Simulation summary

When the (100) surface of Ga2AlPAs2 in I-4m2 (7.9 Å film) is calculated with r²SCAN, the calculated energy gap is 1.37 eV.
We ran PBEsol on MgZn4O5 in I-4, tetragonal and found that its calculated energy gap is 1.12 eV. In the lab, Mg0.2Zn0.8O (wurtzite, P63mc) shows a band gap of 3.58 eV (film, 300 K, UV-Vis transmittance and reflectance).
When defect chalcopyrite CdGa2Se4 is calculated with HSE06@PBE, the calculated energy gap is 2.27 eV. In the lab, it shows a band gap of 2.43 eV (single crystal, photoelectric measurements).
We ran MS2 on Cd2AsI(11-20) surface in R3m, rhombohedral (4.5 Å film) and found that its calculated energy gap is 2.37 eV.
When Sc2Pb4NbBiO12 in Pmm2, orthorhombic is calculated with r²SCAN, the calculated energy gap is 1.12 eV.
When CsReN2F2 in C2/c is calculated with PBE0@PBE, the calculated energy gap is 2.70 eV.
When an atomically thin sheet of Sb2Te3 in R-3m, rhombohedral (1 layer) is calculated with HSE06, the calculated energy gap is 1.02 eV. As measured, bulk Sb2Te3 (tetradymite, R-3m) has a band gap of 0.3 eV (298 K).
We ran r²SCAN on PdAg3(11-20) surface in P-6m2, hexagonal (8.4 Å film) and found that its calculated energy gap is 0.00 eV.
We ran HSE06@PBE on α-LiSiNO(100) surface (7.8 Å film) and found that its calculated energy gap is 5.01 eV.
We ran HSE06@PBE on TlGaTe2(101) surface in I4/mcm, tetragonal (7.9 Å film) and found that its calculated energy gap is 1.30 eV. When bulk TlGaTe2 (I4/mcm) is measured, the band gap is 0.84 eV (thermal gap from electrical transport).
We ran r²SCAN on InTaS2Se2 in Pm and found that its calculated energy gap is 0.26 eV.
We ran PBE on an atomically thin sheet of WS2 and found that its calculated energy gap is 1.95 eV.
When Mg3ZnO4(100) surface in I4/mmm, tetragonal (6.4 Å film) is calculated with LDA, the calculated energy gap is 2.47 eV.
When an atomically thin sheet of In2AlGaSe2Te2 in Pm, monoclinic (2 layers) is calculated with HSE06@PBE, the calculated energy gap is 1.48 eV.
We ran PBEsol on a slab cut parallel to the (11-20) plane of CdS (about 8 Å thick, with Te for the outermost S) and found that its calculated energy gap is 1.85 eV.
When the (11-20) surface of ferroelectric LiNbO3 in R3c (10.1 Å film) is calculated with HSE06@PBE, the calculated energy gap is 5.07 eV. As measured, bulk LiNbO3 (R3c) has a band gap of 4.19 eV (ultraviolet reflectivity).